First-principles data

mBEEF run on Co1 Mg1 Sc2 in P4/mmm finished: volume = 20 Å3/atom
DFT (PBEsol) run on FeCo2Pt5Ni2 in P2/m finished: volume = 13 Å3/atom
DFT (r2SCAN) run on Pd3CuO in Pm-3m finished: volume = 14 Å3/atom
MS1 run on ordered YSi0.5Ge0.5 in Amm2 finished: volume = 22 Å3/atom
DFT (PBEsol) run on Co3 Cu1 Pt1 in R3m, under an applied pressure of 5 GPa finished: volume = 12 Å3/atom
MACE-MPA-0 (machine-learned potential) run on ordered Si0.75Ge0.25C in Amm2, under an applied pressure of 6 GPa finished: volume = 11 Å3/atom
GFN1-xTB (tight binding) run on hexagonal-diamond Ge, +1.5% (11-20) biaxial strain finished: volume = 25 Å3/atom [observed: unstrained Ge (Fd-3m): volume 22.63 Å³/atom (298 K, diffraction)]
hybrid DFT (HSE06) run on BaSrLa2N2O2 in R3m, R3m order with 40% unlike pairs finished: volume = 19 Å3/atom
DFT (PBEsol) run on ordered CaIn0.5Ga0.5N in P4mm finished: volume = 17 Å3/atom
PET-OMAD-S (machine-learned potential) run on In3 N7 Sc4 in I4/mmm, under an applied pressure of 6 GPa finished: volume = 11 Å3/atom
rVV10 run on C2H18CdN2O12S2 in P-1, under an applied pressure of 0.5 GPa finished: volume = 9 Å3/atom [observed: C2H18CdN2O12S2 (P-1) at ambient pressure: volume 9.09 Å³/atom (293 K, diffraction)]
rVV10 run on C12H10CuN12 in P-1 finished: volume = 11 Å3/atom [observed: volume 10.92 Å³/atom (293 K, diffraction)]
DFT (PBEsol) run on Hf5Zr3N8 in P2/m finished: volume = 12 Å3/atom
DFT (PBEsol) run on CrPt6Cu in P4/mmm, P4/mmm order with 33% unlike pairs finished: volume = 14 Å3/atom
EAM (force field) run on Al4 Mo1 Ni2 Ti1 in Pmm2 (remark: doubtful: it relaxed to a cell whose proportions differ from the given one's by over 8%) finished: volume = 16 Å3/atom
hybrid DFT (HSE06) run on Ga1 Hf4 Se8 in F-43m finished: volume = 24 Å3/atom